Simulation summary

At the r2SCAN level, Pd2BiSe3 [#164] shows an average Bader volume of Bi of 25.3 Å3, an average Bader volume of Pd of 17.9 Å3 and an average Bader volume of Se of 24.3 Å3.

According to r²SCAN+U+rVV10, NH6FeP2O6 [#186] has an energy above the hull (EAH) of 37 meV per atom and a crystal density of 2.49 g/cm³.

According to r2SCAN, MgY3N [#167] has a mean atomic volume of 23 Å3/atom.

At the r²SCAN+U level, PuPO4F [#62] shows a Pu atomic magnetic moment μ(Pu) of 3.54 μB.

According to r2SCAN, Nb4WIr5 [P4/mmm] has an average Bader volume of Nb of 12.7 Å3, an average Bader volume of W of 13.1 Å3 and an average Bader volume of Ir of 18.5 Å3.

According to r2SCAN, CuNaO [#139] has a bulk modulus B0 of 52 GPa.

According to r²SCAN+rVV10, Lu2CBr2 [#166] has an E_f of -1.6 eV atom⁻¹.

At the r2SCAN level, AgMnY2 [#123] shows a principal EFG component Vzz at the Ag site of -5.73 ×10²¹ V/m² and a ηQ(Ag) of 0.00.

According to HSE06, scandium sesquitelluride (Sc2Te3) [#43] has a computed minimum direct band gap of 0.97 eV, a computed energy gap including spin-orbit interaction of 0.72 eV and a computed minimum direct band gap with spin-orbit coupling of 0.73 eV.

At the r²SCAN+rVV10 level, double perovskite cesium sodium lanthanum chloride shows an elastic stiffness C11 of 48.2 GPa, an elastic stiffness C12 of 9.9 GPa and an elastic stiffness C44 of 8.5 GPa.

According to r2SCAN, BaCuCm2O5 [P4/mbm] has an effective mass of electrons of 4.20 m_e.

At the r2SCAN level, Rb3La(PO4)2 [P-3m1] shows a P–O nearest-neighbor distance of 1.51 Å, a La–O nearest-neighbor distance of 2.39 Å and a Rb–O nearest-neighbor distance of 2.69 Å.

According to r²SCAN+rVV10, Ca2GaBiAs [P21/m] has a 4s-projected electron count per Ga site in the occupied bands of 1.3, a centre of gravity of the occupied Ga 4s states with respect to the Fermi energy of -6.74 eV, a 4p-projected electron count per Ga site in the occupied bands of 2.4, a 6s-projected electron count per Bi site in the occupied bands of 1.7, a centre of gravity of the occupied Bi 6s states with respect to the Fermi energy of -11.03 eV and a 6p-projected electron count per Bi site in the occupied bands of 3.9.

At the r²SCAN+rVV10 level, NpRbCsBr6 [#163] shows an E_f of -1.8 eV atom⁻¹.

At the r2SCAN level, VCuS2 [#160] shows a mean atomic volume of 15 Å3/atom.

At the r²SCAN+rVV10 level, monoclinic caesium tin chloride shows a mean atomic volume of 33 Å3/atom. Experiment gives CsSnCl3 (P21/c) a volume of 34.30 Å³/atom (diffraction).